* monoclinic technetium antimonide (Tc₃Sb₄) in C2/m, #12: r2SCAN formation energy from the elements -0.04 eV per atom
* YZr3O in Pm-3m: r2SCAN formation energy from the elements -1.03 eV per atom
* tetragonal copper magnesium aluminum selenide (CuMg₂AlSe₄) in I4̄2m, #121: HSE06 formation energy from the elements -1.10 eV per atom
* Dy5Zn3 in I4/mcm: r2SCAN formation energy from the elements -0.27 eV per atom
* MgCdO2 in R-3m: r2SCAN formation energy from the elements -2.06 eV per atom
* orthorhombic calcium zinc titanium oxide (Ca₂₃ZnTi₄O₃₂) in Cmmm, #65: PBE0 formation energy from the elements -3.05 eV per atom
* YTiNbO6 in P21/c: r²SCAN+U formation energy from the elements -3.47 eV per atom
* rhombohedral BaZr(BO₃)₂ in R3̄, #148: HSE06 formation energy from the elements -3.07 eV per atom
* Co15GaB16 in Cm: r2SCAN formation energy from the elements -0.20 eV per atom
* hexagonal Zr-Pt-Cd compound ZrPtCd in P6₃/mmc, #194: r2SCAN formation energy from the elements -0.80 eV per atom
* zircon-type LuVO₄: r²SCAN+rVV10 formation energy from the elements -3.29 eV per atom
* NbSi7O16 in P1: r2SCAN formation energy from the elements -2.91 eV per atom
* orthorhombic Pd-Au-Pb compound Pd₄Au₃Pb in Fmmm, #69: r2SCAN formation energy from the elements -0.20 eV per atom
* trigonal TaSeS in P3m1, #156: r²SCAN+rVV10 formation energy from the elements -1.04 eV per atom
* monoclinic Na₃GeTe₃ in C2/c, #15: r²SCAN+rVV10 formation energy from the elements -0.76 eV per atom
* tetragonal CuHg₂BSe₄ in I4̄, #82: r²SCAN+rVV10 formation energy from the elements -0.20 eV per atom
* hexagonal lutetium tin nitride (Lu₄SnN₃) in P6₃/mmc, #194: r2SCAN formation energy from the elements -1.70 eV per atom
* orthorhombic barium copper sulfide (BaCu₃S₃) in Cmcm, #63: HSE06 formation energy from the elements -0.83 eV per atom
* Cu7Be in P4/mmm: r2SCAN formation energy from the elements -0.02 eV per atom
* orthorhombic Zr-Pd-Ga compound ZrPdGa₂ in Cmcm, #63: r2SCAN formation energy from the elements -0.72 eV per atom
* C54 TiSi₂: PBEsol formation energy from the elements -0.67 eV per atom [measured: formation enthalpy -170 kJ/mol (give or take 0.029, by high-temperature calorimetry)]
* monoclinic LaSb₃O₉ in P2₁/m, #11: r2SCAN formation energy from the elements -1.97 eV per atom
* hexagonal scandium sulfide (Sc₃S₂) in P6₃mc, #186: r²SCAN+rVV10 formation energy from the elements -1.71 eV per atom
* monoclinic Zr₃Te₂S₄ in C2/m, #12: HSE06 formation energy from the elements -1.52 eV per atom
* Ca2Al7 in R-3m: r2SCAN formation energy from the elements -0.22 eV per atom
* tetragonal magnesium zirconium nitride (MgZrN₂) in I4₁/amd, #141: HSE06+D3 formation energy from the elements -1.64 eV per atom
* SrTiGeO5 in P21/c: r2SCAN formation energy from the elements -2.86 eV per atom
* rhombohedral Pt-Ag compound Pt₇Ag₄ in R3̄m, #166: r2SCAN formation energy from the elements -0.05 eV per atom
* orthorhombic lanthanum molybdenum nitride (La₂MoN₃) in Immm, #71: r2SCAN formation energy from the elements -1.27 eV per atom
* hexagonal Nd-Pd-Cd compound NdPdCd in P6̄2m, #189: r2SCAN formation energy from the elements -0.72 eV per atom
* orthorhombic Ca-Pt-Ga compound Ca₄PtGa₃ in Amm2, #38: r2SCAN formation energy from the elements -0.65 eV per atom
* orthorhombic Co-Ir compound Co₄Ir₅ in Immm, #71: r2SCAN formation energy from the elements 0.07 eV per atom